Simulation summary

hexagonal mercury oxide, +1.5% (11-20) biaxial strain by BLYP+D3 => frequency of the lowest Γ-point optical mode (negative values denote imaginary frequencies) 42.39 1/cm
Co2W (Cmcm) by DFT-LDA (remark: doubtful: it includes the strain energy of another functional's geometry) => formation energy per atom -0.1 eV atom⁻¹
GaAgZr4 (I422) by HSE => mean atomic volume 21 Å^3/atom
ordered Ba0.25Sr0.75O (Pm-3m), +1% (001) biaxial strain by HSE06+BSE => n at 589 nm including e–h interaction 2.012
Na2In2S3Se (C2) by HSE => calculated minimum direct band gap 2.889 eV [observed: NaInS1.5Se0.5 (alloy, R-3m): band gap = 2.89 eV (optical reflectance)]
Al4RhRu3 (Pmmm) by r²SCAN => dimensionless electron–phonon coupling λel-ph 0.328, 300 K electron mean free path 9.612 nm
Bi2MgO6 (P-31m) by r²SCAN+D3(BJ)-ATM => mean atomic volume 13 Å^3/atom
In3Cu2 (P-3m1) by r²SCAN => calculated density 8.135 g/cm³, mean distance to the closest neighbouring atom 2.717 angstrom, a 4.501 angstrom, cell length c 5.487 angstrom, average first-shell bond length around the In site 2.931 angstrom
KGdTe2 (R-3m), -0.8% uniaxial strain along [0001] by HSE => mean atomic volume 36 Å^3/atom [observed: unstrained KGdTe2 (R-3m): volume = 35.66 Å³/atom (diffraction)]
K2Te (potassium telluride) (Fm-3m), +4.5% [001] uniaxial strain by WC => calculated band gap 2.2 eV
In5Al2As4P3 (R3m) by GGA-PBEsol => formation energy per atom -0.3 eV atom⁻¹
Al3InAsP3 (Amm2) by r²SCAN (remark: without LO-TO splitting) => ω_max(Γ) 416 1/cm
half-Heusler PtTiGe by r²SCAN => polycrystalline shear modulus in the Voigt-Reuss-Hill approximation 67.46 GPa, VRH Young's modulus 178.5 GPa, elastic stiffness c11 227.6 GPa, elastic stiffness c12 138.2 GPa, elastic stiffness c44 88.96 GPa, Hill-averaged Poisson ratio 0.323
LuTeCl (P4/nmm), lattice fixed to that of CeTeCl by HSE03 => calculated minimum direct band gap 1.376 eV
MnB (manganese monoboride) (Cmcm) by WC => magnetic moment 0.9 Bohr magnetons per atom [observed: saturation moment per atom = 0.77 μB (10 K, vibrating-sample magnetometry)]
ZnGeP2 (P-4m2) by HSE => calculated minimum direct band gap 1.130 eV [observed: ZnGeP2 (phase not stated): smallest direct gap = 2.46 eV (120 K, thermoreflectance)]
SeO2 (selenium(IV) oxide) (Pmc21), ε = +3% along [010], all other strain components zero by rVV10 (remark: without LO-TO splitting) => ω_max(Γ) 855 1/cm
Sr3BaI4Br4 (Pm) by r²SCAN+D3(BJ) => average high-frequency dielectric constant 3.845, polarization-averaged long-wavelength refractive index 1.961
Ga3Al3InP4Sb3 (Cm), -1.5% (001) biaxial strain by GGA-PBEsol => calculated minimum direct band gap 0.257 eV
AuRb3I2 (I4/mmm) by r²SCAN-L => formation energy per atom -1.3 eV atom⁻¹
Ga4S4TeSe (Imm2) by HSE (remark: doubtful: it includes the strain energy of another functional's geometry) => energy of mixing ΔE_mix (reference states: Ga2S2Te and Ga2S2Se, both in space group I41md) 1.719 meV atom⁻¹
WOBr3 (tungsten oxytribromide) (C2/m) by r²SCAN+rVV10 => frequency of the lowest Γ-point optical mode (negative values denote imaginary frequencies) 34.57 1/cm
HfZr4Zn (P4/mmm) by PET-MAD-S 1.6 (machine-learned potential) => formation energy per atom -0.1 eV atom⁻¹
stannite-type CdCu2GeTe4 by r²SCAN (remark: without LO-TO splitting) => ω_max(Γ) 223 1/cm